When NbKTe$_{2}$ in P$\bar{6}$m2 is calculated with WC+SOC (remark: doubtful), the hole eff. mass (directional harmonic avg.) is 0.804 m₀.
We ran HSE03 on Cu$_{3}$Se$_{2}$ in R32 (in the Pd$_{3}$Se$_{2}$ lattice) and found that its electronic DOS in a window of about ±0.2 eV centered on the Fermi energy is 0.854 states/eV per atom.
We ran GGA-PBEsol on Sc$_{2}$GeSe in R$\bar{3}$m (sheared by +1.12% between the [0001] and [1$\bar{1}$00] axes) (remark: without LO-TO splitting) and found that its highest Γ-point phonon frequency is 260 cm⁻¹.
When BaIr3B2 in P6/mmm is calculated with DFT-LDA (remark: without LO-TO splitting), the highest Γ-point phonon frequency is 636 cm⁻¹.
We ran r2SCAN+rVV10 on FeKCsGeTe$_{4}$ in I222 (remark: doubtful) and found that its hole eff. mass (directional harmonic avg.) is 1.175 m₀.
We ran LAK on MoAl3Cu2 in P4/mmm (remark: doubtful) and found that its electronic DOS in a window of about ±0.2 eV centered on the Fermi energy is 0.532 states/eV per atom.
We ran TPSS on MgSc4Zr in P4/mmm (remark: doubtful: it includes the strain energy of another functional's geometry) and found that its ΔH$_{f}$ is 0.0 eV per atom.
As measured, Sc2S3 (Fddd) has a formation enthalpy of -1171.5 kJ/mol (298 K). When scandium sesquisulfide in R$\bar{3}$c is calculated with PET-OMAD-S (machine-learned potential), the ΔH$_{f}$ is -1.9 eV per atom.
We ran MS1 on RbCsTe in F$\bar{4}$3m and found that its ΔH$_{f}$ is -1.1 eV per atom.
We ran TASK on CuMgP in F$\bar{4}$3m and found that its CBM effective mass is 0.40 m₀.
When Zn$_{2}$CdMg$_{2}$Se$_{5}$ in R3m is calculated with PET-OMat-S (machine-learned potential), the incompressibility is 48 GPa.
As measured, Bi2Te3 (R-3m) has a highest zone-centre phonon of 133 cm⁻¹ (rhombohedral, 300 K, Raman). We ran GFN1-xTB (tight binding) on rhombohedral bismuth(III) telluride (remark: without LO-TO splitting) and found that its highest Γ-point phonon frequency is 176 cm⁻¹.
We ran MS1 on GaInPAs in Pmn2$_{1}$ and found that its atomic volume is 24 Å³/atom.
When CoAl3 in P4/mmm is calculated with HISS, the atomic volume is 14 Å³/atom.
When PbCd$_{2}$S$_{3}$ in P6$_{3}$mc is calculated with HSE, the ΔH$_{f}$ is -0.6 eV per atom.
We ran r²SCAN on Al$_{4}$GaSb$_{5}$ in Cm (remark: without LO-TO splitting) and found that its highest Γ-point phonon frequency is 323 cm⁻¹.
When Ag2CdI4 in P-42m is calculated with GGA-PBEsol, the frequency of the lowest Γ-point optical mode (negative values denote imaginary frequencies) is 28.20 cm⁻¹.
We ran PET-MAD-S 1.6+D3(BJ) (machine-learned potential) on CaSbS$_{2}$Br in C2/m and found that its ΔH$_{f}$ is -1.5 eV per atom.
When niggliite (SnPt) (+0.8% (11$\bar{2}$0) biaxial strain) is calculated with HSE, the frequency of the lowest Γ-point optical mode (negative values denote imaginary frequencies) is 76.88 cm⁻¹.
When powellite (calcium molybdenum oxide) (+2% (001) biaxial strain) is calculated with r²SCAN, the relative change in the (001) interplanar spacing is -1.439 %.
When AlCdAsS in R3m is calculated with AK13, the CBM effective mass is 0.26 m₀.
When LuTaO4 (P2/c) is measured, the volume is 11.92 Å³/atom (diffraction). When M'-type lutetium orthotantalate is calculated with DFT-LDA, the atomic volume is 11 Å³/atom.
When MoN$_{2}$F$_{4}$ in P$\bar{1}$ (uniaxial [100] strain of +0.8%) is calculated with LDA+SOC, the maximum site-projected spin moment is 1.665 μB and the largest absolute orbital contribution to an atom's magnetic moment is 0.180 μB.
When Al$_{2}$Ru$_{3}$Ti in Cmmm is calculated with GGA-PBEsol, the ρ(300 K) is 14 μΩ·cm.